{"formula": "CaBe2P2", "sg": "P-3m1", "xc": "LDA", "volume [Å³ per atom]": 15.2}
{"formula": "D022 vanadium trialuminide", "xc": "PW91", "mean Fermi velocity [10⁵ m/s]": 2.120}
{"formula": "ordered Cd₀.₅Zn₀.₅S", "sg": "No. 115", "xc": "RPBE", "formation energy [eV per atom]": -0.70}
{"formula": "AlB2P2As", "sg": "I-4m2", "xc": "PET-OMAD-S (machine-learned potential)", "shear modulus (Hill average) [GPa]": 72.51, "Young's modulus (Hill average) [GPa]": 181.2, "elastic constant C11 [GPa]": 222.7, "elastic constant C12 [GPa]": 44.49, "elastic constant C13 [GPa]": 81.83, "elastic constant C33 [GPa]": 230.7}
{"formula": "Ga₃P₂Sb", "sg": "No. 119", "xc": "PBEsol", "volume [Å³ per atom]": 22.7}
{"formula": "Heusler ScNi₂Ga", "xc": "PET-OMAD-S (machine-learned potential)", "remark": "without LO-TO splitting", "highest zone-center phonon [cm⁻¹]": 274}
{"formula": "TaNbMo", "sg": "No. 107", "case": "lattice fixed to that of TaWMo", "xc": "PBEsol", "resistivity from phonons at 300 K (in the basal plane) [μΩ cm]": 7.383, "resistivity from phonons at 300 K (along c) [μΩ cm]": 10.36, "electron-phonon coupling constant λ": 0.479, "electrons' mean free path at 300 K [nm]": 8.422}
{"formula": "B3 beryllium sulfide", "case": "uniaxial strain ∥ [111]: +2.4%, transverse dimensions constant", "lab value": "unstrained BeS (F-43m): band gap 5.5 eV", "xc": "HSE06", "calculated band gap [eV]": 4.11}
{"formula": "rhombohedral antimony", "xc": "PBE+D4", "Drude plasma energy (mean over directions) [eV]": 2.587, "Drude plasma energy (in the basal plane) [eV]": 2.882, "Drude plasma energy (along c) [eV]": 1.863, "resistivity times mean free path, ρλ (mean over directions) [10⁻¹⁶ Ω m²]": 69.65, "resistivity times mean free path, ρλ (in the basal plane) [10⁻¹⁶ Ω m²]": 59.16}
{"formula": "GaAlN2", "sg": "P4/mmm", "case": "+2.4% biaxial strain in the (001) plane, other dimensions held", "xc": "PET-OMat-S (machine-learned potential)", "energy relative to the unstrained cell [meV/atom]": 15.17, "mean in-plane stress, positive in tension [GPa]": 10.55}
{"formula": "InB3N4", "sg": "P-43m", "case": "+0.75% biaxial strain in the (001) plane", "xc": "r2SCAN", "volume [Å³ per atom]": 8.1}
{"formula": "Ti₂Cd", "sg": "No. 139", "xc": "PBEsol", "resistivity times mean free path, ρλ (in the basal plane) [10⁻¹⁶ Ω m²]": 13.85, "resistivity times mean free path, ρλ (along c) [10⁻¹⁶ Ω m²]": 24.83}
{"formula": "scheelite SrWO4", "sg": "I41/a", "lab value": "highest zone-centre phonon 921 cm⁻¹ (room-temperature Raman scattering)", "xc": "PET-OMAD-S (machine-learned potential)", "remark": "without LO-TO splitting", "highest zone-center phonon [cm⁻¹]": 906}
{"formula": "2H-silicon carbide", "lab value": "SiC (phase not stated): bulk modulus 224 GPa", "xc": "PBEsol", "bulk modulus [GPa]": 222}
{"formula": "GaBAs₂", "sg": "No. 166", "xc": "r2SCAN", "volume [Å³ per atom]": 15.6}
{"formula": "cubic BAs", "sg": "F-43m", "case": "-2.4% biaxial strain in the (001) plane", "lab value": "unstrained BAs (F-43m): volume 13.63 Å³/atom (diffraction)", "xc": "r2SCAN", "volume [Å³ per atom]": 13.2}
{"formula": "HfTi₂CN₂", "sg": "No. 164", "xc": "r2SCAN", "formation energy [eV per atom]": -1.65}
{"formula": "GeSiC2", "sg": "P-4m2", "case": "+0.5% uniaxial strain along [001]", "xc": "PBEsol", "lattice constant a [Å]": 3.151, "lattice constant c [Å]": 4.475, "density [g/cm³]": 4.662, "mean distance to the nearest neighbour [Å]": 1.916, "shortest distance from C to its first shell of neighbours [Å]": 1.898, "longest distance from C to its first shell of neighbours [Å]": 1.968}
{"formula": "γ-molybdenum monocarbide", "sg": "No. 187", "lab value": "MoC (hexagonal): Poisson's ratio 0.204", "xc": "PBEsol", "elastic constant C13 [GPa]": 180.4, "elastic constant C33 [GPa]": 897.5, "elastic constant C44 [GPa]": 275.3, "Poisson's ratio (Hill average)": 0.219, "longitudinal speed of sound in a polycrystal [km/s]": 9.014, "transverse speed of sound in a polycrystal [km/s]": 5.405}
{"formula": "K3Na5S4", "sg": "P-43m", "xc": "LDA", "electron effective mass [electron masses]": 0.30}
{"formula": "Ti₂CO", "sg": "No. 166", "xc": "r2SCAN", "remark": "without LO-TO splitting", "highest zone-center phonon [cm⁻¹]": 688}
{"formula": "beta-sodium azide", "case": "pressurized to 7.5 GPa", "xc": "PBE0@PBE", "calculated smallest direct gap [eV]": 6.318}
{"formula": "RhAgCu₂", "sg": "No. 123", "xc": "r2SCAN", "density of states within about 0.2 eV of the Fermi level [states/eV per atom]": 0.585, "mean Fermi velocity [10⁵ m/s]": 4.771, "shear modulus (Hill average) [GPa]": 44.69, "Young's modulus (Hill average) [GPa]": 123.2, "elastic constant C11 [GPa]": 284.2, "elastic constant C12 [GPa]": 61.82}
{"formula": "SnGe", "sg": "F-43m", "case": "-3% biaxial strain in the (001) plane", "xc": "GFN1-xTB (tight binding)", "volume [Å³ per atom]": 27.6}